According to DFT-HSE06, SnZnAu2La (F222) has a mean atomic volume of 22.6 Å3/atom.
At the mBEEF level, rock-salt SrO (Fm-3m) (+0.75% uniaxial strain along [001]) shows a mean atomic volume of 17.6 Å3/atom. In experiments on unstrained SrO (Fm-3m), the volume is 17.19 Å³/atom (298 K, diffraction).
According to DFT-HSE06, VNbN2 (Pmm2) (1 + 1 superlattice) has a mean atomic volume of 9.5 Å3/atom.
According to r2SCAN+rVV10, kesterite CZGS (I-4) (+2% biaxial strain in the (100) plane) has a mean atomic volume of 18.6 Å3/atom.
At the SevenNet-0 (machine-learned potential) level, SnBaAs (P21/m) shows a mean atomic volume of 32.4 Å3/atom.
At the PET-OMAD-S (machine-learned potential) level, In2Ti5Hf3 (C2) shows a mean atomic volume of 19.1 Å3/atom.
According to rev-vdW-DF2, GaAu2Zr (Fm-3m) has a mean atomic volume of 18.2 Å3/atom.
At the HSE06+D3(BJ) level, Au2P2Se3S (P1) shows a mean atomic volume of 21.7 Å3/atom.
According to PET-OMAD-S (machine-learned potential), AlSc2 (I4/mmm) has a mean atomic volume of 20.7 Å3/atom.
According to DFT-r2SCAN, scandium sesquitelluride (C2/c) (at 4 GPa) has a mean atomic volume of 27.9 Å3/atom. As measured, Sc2Te3 (Fddd) at ambient pressure has a volume of 29.41 Å³/atom (298 K, diffraction).
According to rVV10, W4S5Se3 (Pm) has a mean atomic volume of 20.1 Å3/atom.
At the MS2 level, HgNa2SiTe4 (I-42m) shows a mean atomic volume of 35.1 Å3/atom.
According to SevenNet-l3i5 (machine-learned potential), LiEuSF (P4/nmm) has a mean atomic volume of 17.4 Å3/atom.
According to DFT-r2SCAN, AlInPAs (P3m1) (at 1 GPa) has a mean atomic volume of 23.9 Å3/atom.
At the DFT-r2SCAN level, CaCo2Ge2 (I4/mmm) shows a mean atomic volume of 15.9 Å3/atom.
At the TM level, InTi2Hf (P4/mmm) shows a mean atomic volume of 18.8 Å3/atom.